First-principles data

CrMo2C2 [C2/m] by PBEsol => net spin moment 0.22 Bohr magnetons per atom
hexagonal Sc3Hf3MnTe2 [P-62m] by rVV10 => net spin moment 0.13 Bohr magnetons per atom
tetragonal Rh8Co(110) surface [I4/mmm], 11.3 Å thin film by PBEsol (remark: not the ground state) => net spin moment 0.22 Bohr magnetons per atom
rhombohedral CrCl3 [R-3] by HSE06 => net spin moment 0.75 Bohr magnetons per atom [experiment: saturation moment per atom 0.72 μB (in a saturating field, magnetometry)]